Al2CrIr (Fm-3m), (110) surface plane, 8.5-Å-thick slab / BEEF-vdW / theoretical band gap: 0.00 eV
Co10Ta3V3 (Imm2) / HSE / density of states within about 0.4 eV of the Fermi level: 0.436 states/eV per atom
PTe2Y3 (P-3m1), (10-10) surface plane, 10.7-Å-thick slab / HSE / theoretical band gap: 0.00 eV
Pd2CuSn (Pmmm) / r²SCAN / lattice constant a: 3.959 Å / lattice constant b: 7.860 Å / lattice constant c: 7.918 Å / density: 10.65 g/cm³ / mean distance to the nearest neighbour: 2.742 Å / mean distance from Pd to its 12 nearest neighbours: 2.804 Å [experiment: a = 3.94 Å (X-ray powder diffraction, on the paper's own axes), density 11.1 g/cm³ (cabriite)]
Ti2RuAu (P4/mmm), (110) surface, 10.7 Å film / BEEF-vdW / work function: 4.43 eV
B2Co2Gd, (101)-oriented slab, approx. thickness 10 Å, Pt instead of the outermost Co / r²SCAN / density of states within about 0.2 eV of the Fermi level: 0.539 states/eV per atom / spin polarisation near the Fermi level: 27.37 % / largest spin moment on one atom: 7.133 μB
K3Sb2 (C2/c) / r²SCAN / lattice constant a: 9.256 Å / lattice constant b: 9.533 Å / lattice constant c: 9.266 Å
Al4CoTi (Amm2) / r²SCAN / density of states within about 0.2 eV of the Fermi level: 0.556 states/eV per atom
delafossite CuLaO2 (R-3m), Cr_Cu, 1 of 8 replaced / r2SCAN+rVV10 (remark: doubtful: differences from other cells or methods may come from unequal k-meshes, smearings or other settings) / largest spin moment on one atom: 3.350 μB
ordered BeSnP0.5As1.5 (C2) / r²SCAN / formation energy: -0.26 eV/atom
Au3Ge4La2Ni (P-4m2), neutral v_Ge (site 2 of 3), 30-atom cell, chemical potentials of the pure elements / HSE (remark: doubtful: it includes the strain energy of another functional's geometry) / formation energy: 0.47 eV
CaCuGe2Pt (I-4m2) / r²SCAN / lattice constant a: 4.211 Å / lattice constant c: 10.22 Å / density: 8.139 g/cm³ / mean distance to the nearest neighbour: 2.626 Å / shortest distance between two atoms: 2.475 Å
C15 HfFe2 (Fd-3m), Ta substituting for Hf, 12.5% Ta / r²SCAN / lattice constant a: 7.005 Å / mean distance from the doped site to its 16 nearest neighbours: 2.922 Å / change in volume per atom: -1.041 %
B2Hf2In (Cmmm), (110) surface plane, 12.1-Å-thick slab / r2SCAN+SOC / surface energy: 2.25 J/m2
BaKSb (F-43m), (110) surface plane, 14.4-Å-thick slab / HISS / ionization potential: 3.42 eV
ordered Ba2.5Sr0.5TaN3 (Amm2) / r²SCAN / formation energy: -1.03 eV/atom
Fe5Ge3 (P63/mcm), Al_Fe (8-fold site), 1 of 20 replaced / HSEsol / density of states within about 0.4 eV of the Fermi level: 0.328 states/eV per atom / spin polarisation near the Fermi level: -21.71 % / net spin moment of the cell: 50.73 μB / largest spin moment on one atom: 3.101 μB
ScInZnSe3 (Cmcm), (110) surface, 7.5 Å film / vdW-DF / electron affinity: 3.33 eV
ordered In2P0.5As0.5Bi (Amm2) / PET-OMAD-S (machine-learned potential) / elastic Debye temperature: 170.6 K
Fe3ZnC (Pm-3m), Au substituting for Zn, 1 in 8 / MACE-MPA-0 (machine-learned potential) / substitution energy: 0.46 eV
MgZrAl (P-62m) / GGA-PBEsol / density of states within about 0.2 eV of the Fermi level: 0.536 states/eV per atom / shear modulus (Hill average): 65.78 GPa / Young's modulus (Hill average): 157.2 GPa / elastic constant C11: 164.8 GPa / elastic constant C12: 37.74 GPa / elastic constant C13: 57.00 GPa
NbNi2Zn3 (P4/mmm), (110) surface plane, 8.1-Å-thick slab / HSE (remark: doubtful: it includes the strain energy of another functional's geometry) / surface energy: 1.73 J/m2
Al4Ni3Ru (Cmmm), Pt_Ru, 1 of 4 replaced / GGA-PBEsol / substitution energy: -0.48 eV
NaCl-type SSr, neutral v_Sr, simulation box of 32 atoms / GGA-PBEsol (remark: doubtful: the moment doesn't fit the electron count, so bands are partly filled on this k-mesh) / net spin moment of the cell: 1.768 μB / largest spin moment on one atom: 0.184 μB
CrMo2N4Ru (P-3m1) / r²SCAN / density of states within about 0.2 eV of the Fermi level: 0.719 states/eV per atom
Cs2O6PdTe (P-3m1), (11-20) surface plane, 9.6-Å-thick slab / HSE / surface energy: 0.25 J/m2
Ba3O2 (I41md), (110) surface plane, 8.2-Å-thick slab / TM / work function: 2.02 eV
CoMnRuSn (F-43m), neutral Ru_Co, simulation box of 32 atoms / GGA-PBEsol / density of states within about 0.4 eV of the Fermi level: 0.694 states/eV per atom / spin polarisation near the Fermi level: 68.38 % / net spin moment of the cell: 31.63 μB / largest spin moment on one atom: 3.162 μB
CdMg2S2Se (Cmc21), (010) surface plane, 10.7-Å-thick slab / SCAN (remark: doubtful: it includes the strain energy of another functional's geometry) / surface energy: 0.54 J/m2
Pd3NiSe6 (R3), neutral Pd vacancy (site 3 of 3), 30-atom cell / TM / density of states within about 0.4 eV of the Fermi level: 0.555 states/eV per atom
RbLi2SbBr6 (R-3), (11-20) surface, 10.3 Å film / LDA / theoretical band gap: 2.54 eV
Hf5PdSbTi (Pmm2) / HISS / density of states within about 0.4 eV of the Fermi level: 0.638 states/eV per atom / energy of mixing from Ti6PdSb and Hf6PdSb in the Pm-3 structure: 17.46 meV/atom